Computed values

crystal	symmetry	functional	remark	result	experimental value
chalcopyrite ZnSiP2	-	LDA	-	V/N 18.3 A^3/atom	-
Au3 Tm1	Pmmn	LAK	-	E_f -0.70 eV/atom	-
corundum (Al2O3)	-	vdW-DF2	-	lattice parameter along the a axis 4.857 Å; unit-cell parameter c 13.248 Å	a = 4.759 Å (α (corundum))
cubic vacancy-ordered double perovskite Rb2TeI6	-	vdW-DF3-opt2	-	E_f -0.77 eV/atom	-
ScF3	Pm-3m	revTPSS	-	second-order elastic constant C33 245 GPa; second-order elastic constant C44 18.0 GPa; second-order elastic constant C66 18.0 GPa	-
Sc2Al	P63/mmc	RPBE	-	E_f -0.34 eV/atom	-
zinc-blende ZnSe	F-43m	r2SCANh	of the electrons alone, at long wavelengths	n 2.46; birefringence Δn 0.000	refractive index = 2.42 (at 7000 nm)
alpha-Na3SbS4	-	PBE	the highest polar mode's	frequency of the q = 0 transverse optical mode 373 cm-1	-
cubic Laves phase LaAl2	-	PBE0	-	V/N 22.4 A^3/atom	-
O4 Tb1 V1	I4_1/amd	r2SCAN0	-	lattice parameter along the a axis 7.118 Å; unit-cell parameter c 6.262 Å	a = 7.177, c = 6.329 Å
B2 C1 Ni2 Tm1	I4/mmm	RPBE	-	lattice parameter along the a axis 3.520 Å; unit-cell parameter c 10.594 Å	a = 3.494, c = 10.613 Å (diffraction)
rock-salt KBr	Fm-3m	r2SCAN	-	ε_s 4.8	static permittivity = 4.9
FeB-type MnB	Pnma	BLYP	-	magnetic moment 0.95 μ_B/atom	saturation moment per atom = 0.96 μB (0 K)
CrP4	C2/c	vdW-DF2	-	E_f -0.16 eV/atom	-
δ-NbN	-	PET-OMat (a learned potential that was trained on PBE), at its own relaxed structure and not DFT's	-	V/N 11.1 A^3/atom	volume = 10.52 Å³/atom (diffraction)
hcp Y	P63/mmc	LDA	-	compression modulus 44 GPa	bulk modulus = 41 GPa (hcp)